compound & space group & case & experiment & method & remark & result \\
\hline
cesium yttrium scandium selenide Cs2YScSe4 & P-3m1 & - & - & PBEsol & - & incompressibility 40 GPa \\
iron nickel germanide Fe6NiGe & P4/mmm & - & - & PET-OMat-S (machine-learned potential) & doubtful: it relaxed to a cell whose proportions differ from the given one's by over 8% & formation energy per atom -0.03 eV per atom \\
Ca2Nb2O7 & C2/m & - & Ca2Nb2O7 (P21): formation enthalpy -3346 kJ/mol (298.15 K) & r2SCAN & - & formation energy per atom -3.22 eV per atom \\
arsenopyrite-type iridium pernitride & - & -0.5% [010] uniaxial strain & - & PBEsol & - & CBM effective mass 1.40 m_e \\
magnesium gallium aluminum oxide Mg2GaAl3O8 & R3m & (10-10) in-plane biaxial strain of +1.2% & - & HSE06 & - & unit-cell edge length c 14.32 Å; D_calc 4.000 g/cc; average nearest-neighbor distance ⟨d_NN⟩ 1.892 Å; shortest Mg nearest-neighbour distance 1.925 Å; longest Mg–X distance (X = first-shell neighbor) 2.057 Å; out-of-plane strain normal to (10-10) -0.769 % \\
intermetallic Co3Pt2PdNi2 & Pmmm & - & - & SevenNet-0 (machine-learned potential) & - & volume per atom 12.8 Å³/atom \\
intermetallic RhNiPt2Al4 & Imm2 & -2.4% [010] uniaxial strain & - & MACE-MPA-0 (machine-learned potential) & doubtful: it relaxed to a cell whose proportions differ from the given one's by over 8% & ΔE vs. the undeformed cell 2.908 meV per atom; uniaxial stress (tension positive) -3.281 GPa \\
Ba2MnP2O8 & C2/m & (001) in-plane biaxial strain of -1.6% & - & HSE06 & doubtful & hole effective mass (harmonic mean over directions) 1.792 m_e \\
sodium silver thallium fluoride Na2AgTlF6 & R3 & (11-20) in-plane biaxial strain of -3% & - & TPSS & - & calculated lowest direct band-gap energy E_dir 1.239 eV \\
intermetallic Ru2Co2Ni3 & Cmmm & - & - & SevenNet-0 (machine-learned potential) & - & volume per atom 12.0 Å³/atom \\
IrCo4Ni2 & R3m & -3% biaxial strain in the (0001) plane, other dimensions held & - & r2SCAN & - & average DOS within approximately ±0.2 eV of the Fermi level 0.862 states/eV per atom; spin polarisation of the electronic states near the Fermi level -55.24 %; largest on-site spin moment 1.883 Bohr magnetons; ΔE vs. the undeformed cell 43.10 meV per atom; average of the two in-plane principal stresses (tension taken as positive) -21.25 GPa \\
D03 Fe3Ge & - & - & saturation moment per atom 1.323 μB (saturation magnetisation) & BEEF-vdW & - & magnetic moment 1.32 μ_B/atom \\